First-principles data

When Ga5AlAs4Sb2 (P3m1) is calculated with DFT (PBEsol), the mean atomic volume is 24.7 A^3/atom.
When FePSe (P2_1/c) ([001] axis strained uniaxially by +1.5%) is calculated with DFT (r2SCAN) (remark: doubtful: the gap is so narrow that the bands may be inverted), the m_h* (harmonic average over directions) is 1.070 m₀.
We ran PBEsol+SOC on RuCoNi (P3m1) and found that its DOS within ~0.2 eV of E_F is 1.244 states/eV per atom, its maximum site-projected spin moment is 1.725 Bohr magnetons and its largest single-atom μ_orb (magnitude) is 0.084 Bohr magnetons.
We ran DFT (r2SCAN) on Ag2CuIn2 (I4/mmm) and found that its a is 3.219 angstrom, its unit cell dimension c is 18.34 angstrom, its crystallographic density D_x is 8.894 g/cm³ and its mean nearest-neighbour distance is 2.808 angstrom.
When FeCo2Ni (P2/m) is calculated with SCAN+rVV10, the formation energy is -0.08 eV/atom.
We ran SevenNet-l3i5 (machine-learned potential) on La5KS8 (I-4) and found that its second-order elastic constant C44 is 27.92 GPa, its Poisson's ratio ν_H in the Hill approximation is 0.303, its longitudinal wave speed c_L in a polycrystal is 4.630 km s⁻¹, its shear sound speed (polycrystalline) is 2.462 km s⁻¹ and its Debye temperature from elastic wave velocities is 282.2 K.
We ran r2SCAN+D3(BJ) on C8H18N4O6 (P2_1/c) and found that its mean atomic volume is 8.1 A^3/atom. In experiments on it, the volume is 9.10 Å³/atom (300 K, diffraction).
We ran DFT (LDA) on NbPt2SSe5 (P3m1) (pressurized to 3 GPa) and found that its DOS within ~0.2 eV of E_F is 0.369 states/eV per atom.